First-principles data

In the lab, Zr3Rh (phase not stated) shows a band gap of 0 eV (a metal, no gap). Within r²SCAN, Zr3Rh (space group I-42m) is found to have a theoretical bandgap of 0.0 eV.
tetragonal Ca3Mn3SnGe2 (space group P4/nmm) was studied in r2SCAN+rVV10, where its theoretical bandgap equals 0.1 eV.
ScHTe (space group P-6m2) was studied in r²SCAN, where its theoretical bandgap equals 0.8 eV.
Li2ZrF6 (space group P-31m) was studied in HSE06, where its theoretical bandgap equals 9.2 eV.
triclinic Ca2Hf3Ta2O13 (space group P1) was studied in HSE06, where its theoretical bandgap equals 5.1 eV.
Experimentally, MoTe2 (phase not stated) has a band gap of 1.0 eV (bulk). Td-MoTe2 was studied in HSE06, where its theoretical bandgap equals 0.0 eV.
Within r²SCAN, Cs2HgF4 (space group I4/mmm) is found to have a theoretical bandgap of 2.6 eV.
Within HSE06, hexagonal K2HfF6 (space group P-62m) is found to have a theoretical bandgap of 9.3 eV.
Measurements on GeO2 (rutile, P42/mnm) find a band gap of 4.68 eV (10 K, optical absorption). Within HSE06, tetragonal GeO2 (space group I-4m2) is found to have a theoretical bandgap of 5.8 eV.
trigonal KPbIO6 (space group P312) was studied in HSE06, where its theoretical bandgap equals 3.1 eV.
tetragonal Fe2Co4BeB2 (space group I4/mcm) was studied in r²SCAN, where its theoretical bandgap equals 0.0 eV.
rhombohedral RbVTe2 (space group R-3m) was studied in PBE, where its theoretical bandgap equals 0.0 eV.
Within HSE06, Cs2AuSb (space group Cmcm) is found to have a theoretical bandgap of 1.7 eV.
Within r²SCAN, trigonal Au4AlSn5 (space group P3m1) is found to have a theoretical bandgap of 0.0 eV.
orthorhombic BeAlPTe (space group Pmn21) was studied in HSE06, where its theoretical bandgap equals 2.4 eV.
orthorhombic CrOI (space group Pmmn) was studied in PBE, where its theoretical bandgap equals 0.6 eV.